DFT results

CoFe [P-3m1] / DFT-r2SCAN (remark: not the ground state) / net magnetic moment: 2.24 μB per atom [measured: CoFe (ordered CsCl type, Pm-3m): saturation moment per atom 2.5 μB (298 K, atomically ordered, approximate value)]
CoHfMnPt [Pmmm], ε_biax = +0.5% in the (001) plane / r2SCAN-L / net magnetic moment: 0.96 μB per atom
Ir2NbVO8 [Pmmm] / DFT (LDA) / net magnetic moment: 0.05 μB per atom
Ti17O47 [P2/m] / DFT-r2SCAN / net magnetic moment: 0.41 μB per atom
CoPd2 [I4/mmm] / mBEEF / net magnetic moment: 0.88 μB per atom
CrF6Ra [R-3m] / LDA+SOC / net magnetic moment: 0.25 μB per atom
MnO4Ti [P21/c] / DFT-r2SCAN / net magnetic moment: 0.00 μB per atom
Co2FeNPt [P4/mmm], under 12 GPa pressure / DFT-r2SCAN / net magnetic moment: 1.29 μB per atom
C15 Co2Ta [Fd-3m] / DFT-r2SCAN / net magnetic moment: 1.04 μB per atom
VNbO4 [Cmm2], spins up-up-down / DFT-r2SCAN / net magnetic moment: 0.11 μB per atom
beta-iron monoboride [Pnma] / DFT-PBEsol / net magnetic moment: 0.56 μB per atom [measured: saturation moment per atom 0.549 μB (powder, magnetometry)]
hematophanite (ClFe3O8Pb4), under 3 GPa pressure / DFT-HSE06 / net magnetic moment: 0.94 μB per atom
D019 Fe3Ga [P63/mmc], parallel magnetic moments / DFT-r2SCAN / net magnetic moment: 1.80 μB per atom
Fe2Pd2Pt3 [C2/m], uud state / DFT-PBEsol / net magnetic moment: 0.29 μB per atom
Fe-langasite Fe3O14SbSi2Sr3, 120° magnetically ordered state / LDA+U / net magnetic moment: 0.00 μB per atom
CdCsF6NiRb [F-43m], ferromagnetic (111) sheets with alternating magnetization / DFT (LDA) / net magnetic moment: 0.00 μB per atom
Ir4MnTa3 [Cmmm] / DFT-PBEsol / net magnetic moment: 0.13 μB per atom
Cs2H6MnNa [P-3m1], ε_biax = -3% in the (0001) plane / AM05 / net magnetic moment: 0.20 μB per atom
AgCo [P4/nmm] / DFT-r2SCAN (remark: doubtful: it relaxed to a cell whose proportions differ from the given one's by over 8%) / net magnetic moment: 0.94 μB per atom
CrMoPt6 [P4/mmm] / DFT (LDA) / net magnetic moment: 0.51 μB per atom
Mn3Pt [Pm-3m], spins up-up-down / r2SCAN+SOC / net magnetic moment: 0.71 μB per atom
C2CrLa [Amm2], under 8 GPa pressure / DFT-PBEsol / net magnetic moment: 0.28 μB per atom
CrCu2I6 [R3] / rev-vdW-DF2 / net magnetic moment: 0.30 μB per atom
ordered MnCo2Si0.5Ge0.5 [P4/mmm] / WC / net magnetic moment: 1.25 μB per atom